Calculated properties

We ran SevenNet-0 (machine-learned potential) on Cu₄GeSiO₈ (No. 82) (remark: doubtful: it relaxed to a cell whose proportions differ from the given one's by over 8%) and found that its lowest optical phonon frequency at Γ (imaginary shown as negative) is 53.67 cm^-1.

We ran r2SCAN+rVV10 on Ni₃Au₃Sn₂ (No. 38) and found that its DOS within ~0.2 eV of EF is 0.562 states/eV per atom.

When V₈Al₂C₃N₃ (No. 156) is calculated with PET-OMat-S (machine-learned potential), the V/N is 10 Å3/atom.

We ran HSE on MgZnO2 (P-6m2) and found that its computed band-gap energy is 2.9 eV. In experiments on MgZnO2 (alloy, P63mc), the band gap is 4.5 eV (film).

When InBiCr₂O₆ (No. 146) is calculated with rVV10+U, the hole conductivity effective mass (directional harmonic mean) is 1.254 m₀ and the largest on-site spin moment is 2.990 μB.

When Au₂AgCu (No. 225) is calculated with GGA-PBEsol, the density ρ is 15.01 g/cm³, the avg. NN distance rNN is 2.728 Å, the cell length a is 6.301 Å and the average of the 8 shortest interatomic distances from the Au site is 2.728 Å.

When Ni₂AgIn (No. 187) is calculated with MACE-MPA-0 (machine-learned potential), the V/N is 17 Å3/atom.

We ran CHGNet 0.3.0 (machine-learned potential) on MgCdCo4O6 (P3m1) and found that its elastic stiffness constant C44 is 16.49 GPa, its Hill-averaged Poisson ratio is 0.407, its speed of sound (longitudinal, polycrystalline) is 4.927 km/s, its transverse wave speed cT in a polycrystalline solid is 1.947 km/s and its elastic Debye temperature θD is 279.4 K.

When tetragonal magnesium fluoride (-4.5% [100] uniaxial strain, lateral dimensions fixed) is calculated with SevenNet-0 (machine-learned potential) (remark: without LO-TO splitting), the highest Γ-point phonon frequency is 505 cm^-1. As measured, unstrained MgF2 (P42/mnm) has a highest zone-centre phonon of 515 cm⁻¹ (polarized Raman scattering at room temperature).

We ran Stillinger-Weber (force field) on Cd₃Hg₃Zn₂Se₈ (No. 35) (+2.4% biaxial strain in (001), no Poisson relaxation) and found that its elastic strain energy is 11.72 meV atom⁻¹ and its average of the two in-plane principal stresses (tension taken as positive) is 2.835 GPa.

We ran GGA-PBEsol on YScGa₂O₆ (No. 146) and found that its effective mass of electrons is 0.38 m₀.

When TaNbN2 (P-6m2) is calculated with GGA-PBEsol, the lowest optical phonon frequency at Γ (imaginary shown as negative) is 149.8 cm^-1.

When Ta₂NbRu₃ (No. 123) (+0.75% shear deformation between [100] and [001]) is calculated with GGA-PBEsol, the avg. NN distance rNN is 2.679 Å, the distance from ruthenium to the closest atom in its first coordination shell is 2.632 Å and the first-shell Ru bond distance (max.) is 3.207 Å.

When titanium dioxide (No. 227) is calculated with GGA-PBE, the computed minimum vertical band gap is 3.423 eV. When TiO2 (anatase, I41/amd) is measured, the smallest direct gap is 3.5 eV.

When TiSn₃S₄Se₄ (No. 12) (+3% biaxial strain in (010), no Poisson relaxation) is calculated with SevenNet-l3i5 (machine-learned potential), the elastic strain energy is 9.466 meV atom⁻¹ and the average of the two in-plane principal stresses (tension taken as positive) is 1.857 GPa.

We ran GGA-PBE on HfZr₂TiN₄ (No. 44) (biaxially strained by -0.75% in the (001) plane) and found that its first-shell Ti bond distance (max.) is 2.228 Å and its lattice strain perpendicular to the (001) planes is 0.407 %.